First-principles data

Compound & Space group & System & Functional & Remark & Result & expt. \\
\hline
bismuth trisulfide (Bi$_{2}$S$_{3}$) & - & atomically thin sheet, 2L, θ = 0°, S aligned over a deeper S atom & r2SCAN+D3(BJ) & - & adhesion energy between the two layers 0.292 J m⁻² & - \\
monoclinic magnesium metasilicate (MgSiO$_{3}$) & No. 12 & - & revPBE & doubtful & harmonic average of the effective mass of holes over crystal directions 8.486 m0 & - \\
trigonal In$_{4}$AlGaSb$_{6}$ & No. 156 & periodic 1/1 multilayer & DFT (PBEsol) & doubtful: it includes the strain energy of another functional's geometry & formation energy -0.07 eV per atom & - \\
indium(II) sulfide (InS) & - & atomically thin sheet, bilayer, 180° twist, S on top of In & optB88-vdW & - & calculated energy gap 1.17 eV & - \\
tetragonal Ba$_{2}$SnGeO$_{6}$ & No. 123 & periodic 2/2 multilayer & MACE-MPA-0 (machine-learned potential) & - & formation energy -2.26 eV per atom & - \\
tungsten(IV) sulfide (WS$_{2}$) & - & atomically thin sheet, bilayer, 180° twist, S on top of W & r2SCAN+rVV10 & - & ionization potential (IP) 5.54 eV & - \\
tetragonal chromium disulfide (CrS$_{2}$) & No. 122 & - & DFT (PBE) & doubtful: the average over energy may be far from the value at the Fermi level itself, and can even change the other way & electronic DOS in a window of about ±0.4 eV centered on the Fermi energy 0.450 states/eV per atom; degree of spin polarisation around E$_{F}$ 75.86 % & - \\
cubic CsCdCl3 & Pm-3m & - & PET-MAD-S 1.6 (machine-learned potential) & - & cell volume per atom 29.0 Å^3/atom & volume = 28.12 Å³/atom (diffraction) \\
monoclinic Mg$_{3}$Zn$_{3}$SSe$_{5}$ & No. 8 & periodic 2/2 multilayer & HSE06@PBE & - & calculated energy gap 2.82 eV & - \\
rhombohedral In$_{2}$Al$_{2}$PAs$_{3}$ & No. 160 & - & PET-MAD-S 1.6 (machine-learned potential) & - & cell volume per atom 24.9 Å^3/atom & - \\
hexagonal antiperovskite Ba$_{3}$NBi & - & - & PBE+D4 & - & formation energy -0.87 eV per atom & - \\
tetragonal SrCaFe$_{2}$O$_{4}$ & No. 123 & periodic 2/2 multilayer & DFT (PBEsol) & - & electronic DOS in a window of about ±0.4 eV centered on the Fermi energy 0.448 states/eV per atom; degree of spin polarisation around E$_{F}$ -57.63 %; max. atomic spin moment m$_{s}$ 2.740 μ_B & - \\
rhombohedral AuBiNCl & No. 160 & - & rVV10 & - & cell volume per atom 22.0 Å^3/atom & - \\
hexagonal WMoN$_{2}$ & No. 194 & - & MACE-MPA-0 (machine-learned potential) & - & c$_{44}$ 198.7 GPa; ν (Hill average) 0.292; longitudinal sound speed in the polycrystalline material 7.534 km s⁻¹; transverse sound velocity v$_{t}$ of the polycrystalline aggregate 4.086 km s⁻¹; θ$_{D}$ from elastic constants 631.5 K & - \\
tungsten(IV) selenide (WSe$_{2}$) & - & atomically thin sheet & rev-vdW-DF2 & - & formation energy -0.48 eV per atom & - \\
SnSb$_{2}$Se$_{2}$Te$_{2}$ & - & atomically thin sheet, bilayer, parallel stacking, Te over Sn & HSE06@PBE & doubtful: the step to a band edge, which was taken from another method's bands, may not hold here & conduction band minimum below the vacuum level 4.74 eV & - \\
tetragonal AlBSb$_{2}$ & No. 115 & - & PET-MAD-S 1.6 (machine-learned potential) & - & cell volume per atom 23.5 Å^3/atom & - \\
platinum(IV) selenide (PtSe$_{2}$) & - & atomically thin sheet & HSE06@PBE & - & calculated energy gap 1.82 eV & - \\
orthorhombic BeBrCl & No. 49 & periodic 2/2 multilayer & HSE06@PBE & - & calculated energy gap 6.69 eV & - \\
WSeTe & - & atomically thin sheet, bilayer, parallel stacking, Se above a hollow site & PBE+D3(BJ) & - & calculated energy gap 0.77 eV & - \\
MgZnCd2Te4 & Pmm2 & 2 + 2 superlattice & PET-OMat-S (machine-learned potential) & - & cell volume per atom 34.1 Å^3/atom & - \\
rhombohedral SbAsFeGaO$_{6}$ & No. 146 & periodic 2/2 multilayer & DFT (PBE) & not the ground state & max. atomic spin moment m$_{s}$ 3.727 μ_B & - \\
SiSSe & - & atomically thin sheet, bilayer, parallel stacking, Se over S & LDA+SOC & doubtful & conduction band minimum below the vacuum level 5.87 eV & - \\
orthorhombic TaGeSi & No. 43 & - & MS2 & doubtful: it includes the strain energy of another functional's geometry & formation energy -0.26 eV per atom & - \\
tetragonal ScTaRuFe & No. 99 & - & DFT (PBE) & doubtful: it includes the strain energy of another functional's geometry & formation energy -0.39 eV per atom & - \\
Mn2FeCoPt2Ni2 & P4mm & 2 + 2 superlattice & DFT (PBE) & - & magnetic moment per atom 1.71 Bohr magnetons per atom & - \\
orthorhombic Zr$_{2}$MoWGe$_{4}$Si$_{4}$ & No. 25 & periodic 1/1 multilayer & PET-OMAD-S (machine-learned potential) & - & G$_{H}$ 90.14 GPa; aggregate Young's modulus Y (VRH) 225.5 GPa; ν (Hill average) 0.251; longitudinal sound speed in the polycrystalline material 5.908 km s⁻¹; transverse sound velocity v$_{t}$ of the polycrystalline aggregate 3.407 km s⁻¹; θ$_{D}$ from elastic constants 452.5 K & - \\
trigonal ScInAlN$_{3}$ & No. 156 & - & DFT (PBEsol) & - & calculated energy gap 1.62 eV & - \\
fcc metallic silver & - & - & DFT (PBE) & - & cell volume per atom 17.8 Å^3/atom & volume = 16.87 Å³/atom (diffraction) \\
HfSSe & - & atomically thin sheet, bilayer, parallel stacking, S over Hf & DFT (PBE) & - & calculated energy gap 0.55 eV & - \\
Sn4SSe3 & Pm & - & HSE06@PBE & - & calculated energy gap 1.05 eV & Sn4SSe3 (alloy, Pnma): band gap = 0.99 eV (77 K) \\
BiSbSe2Te & - & sheet, two layers, turned 180°, Se over Te & PBE+D3(BJ) & - & conduction band minimum below the vacuum level 4.65 eV & - \\